crystal & space group & measured & theory & remark & static ε$_{r}$ \\
\hline
rhombohedral Li$_{3}$VO$_{4}$·6H$_{2}$O & R3, #146 & - & r2SCAN meta-GGA & - & 5.9 \\
CdC4N2H4Cl2 & C2/m & - & r2SCAN and r2SCAN+rVV10 & - & 4.8 \\
CaAg(SeO3)2 & C2/c & - & r2SCAN and HSE06 & - & 8.0 \\
K2NaCrF6 & Fm-3m & - & r2SCAN+U and HSE06 & has imaginary modes & 6.8 \\
ZnMnFe4O8 & F-43m & - & r2SCAN+U and HSE06 & - & 15.7 \\
orthorhombic YMgScS$_{4}$ & Imma, #74 & - & r2SCAN meta-GGA & - & 13.1 \\
orthorhombic Ag$_{2}$HgSI$_{2}$ & Cmc2$_{1}$, #36 & - & r2SCAN and r2SCAN+rVV10 & - & 8.9 \\
AgVOF4 & P21/c & - & r2SCAN meta-GGA & - & 8.2 \\
beta-Cd$_{2}$(OH)$_{3}$Cl & - & - & r2SCAN meta-GGA & - & 6.4 \\
hexagonal Ba$_{2}$Ge$_{5}$Si$_{3}$O$_{18}$ & P$\bar{6}$, #174 & - & r2SCAN meta-GGA & - & 8.7 \\
rhombohedral KTe$_{3}$O$_{6}$F & R$\bar{3}$, #148 & - & r2SCAN meta-GGA & - & 19.7 \\
tetragonal SrCu$_{2}$O$_{2}$ & I4$_{1}$/amd, #141 & - & r2SCAN meta-GGA & - & 13.6 \\
chalcopyrite MgSnAs$_{2}$ & I$\bar{4}$2d, #122 & - & r2SCAN and r2SCAN+rVV10 & - & 12.0 \\
CaGeO$_{3}$ wollastonite & - & CaGeO3 (phase not stated): static permittivity 8.9 (ceramic, at 10 GHz) & r2SCAN meta-GGA & - & 7.7 \\
Cs3Bi2Br9 & P-3m1 & static permittivity 11.75 (single crystal) & r2SCAN and r2SCAN+rVV10 & - & 9.5 \\
CaFe3O5 & Cmcm & - & r2SCAN+U and HSE06 & - & 22.2 \\
CN & Pnnm & - & r2SCAN meta-GGA & - & 6.5 \\
PrY3S6 & P21/m & - & r2SCAN meta-GGA & - & 15.4 \\
tetragonal Ta$_{2}$NiRuSn$_{2}$ & I$\bar{4}$2d, #122 & - & r2SCAN meta-GGA & - & 30.4 \\
Er3BeCrS7 & P63 & - & r2SCAN and PBEsol+U & - & 16.7 \\
hexagonal Ba$_{7}$Cl$_{2}$F$_{12}$ & P$\bar{6}$, #174 & - & r2SCAN meta-GGA & - & 9.8 \\
monoclinic Ba$_{3}$OSe$_{2}$ & C2/c, #15 & - & r2SCAN and r2SCAN+rVV10 & - & 14.2 \\
orthorhombic BaB$_{2}$S$_{3}$O$_{13}$ & Pnma, #62 & - & r2SCAN meta-GGA & - & 5.6 \\
rhombohedral SnTa$_{3}$(PO$_{4}$)$_{6}$ & R3, #146 & - & PBEsol+U & - & 10.8 \\
tetragonal SrGaAlTe$_{4}$ & P4/nbm, #125 & - & r2SCAN and r2SCAN+rVV10 & - & 11.1 \\
triclinic ZnAl$_{2}$TeSe$_{3}$ & P1, #1 & - & r2SCAN and r2SCAN+rVV10 & - & 8.7 \\
trigonal CaNi$_{2}$F$_{6}$ & P$\bar{3}$1m, #162 & - & r2SCAN+U and HSE06 & - & 5.5 \\
tetragonal AcOCl & P4/nmm, #129 & - & r2SCAN meta-GGA & - & 13.3 \\
orthorhombic UTiNb$_{2}$O$_{10}$ & Fddd, #70 & - & r2SCAN meta-GGA & - & 37.4 \\
monoclinic Ba$_{2}$Sc$_{2}$O$_{5}$ & C2/c, #15 & - & r2SCAN meta-GGA & - & 16.4 \\
BaCaZnAs2 & Cmc21 & - & r2SCAN and r2SCAN+rVV10 & - & 17.4 \\
monoclinic MgMnF$_{4}$ & C2/c, #15 & - & r2SCAN+U and HSE06 & - & 8.2 \\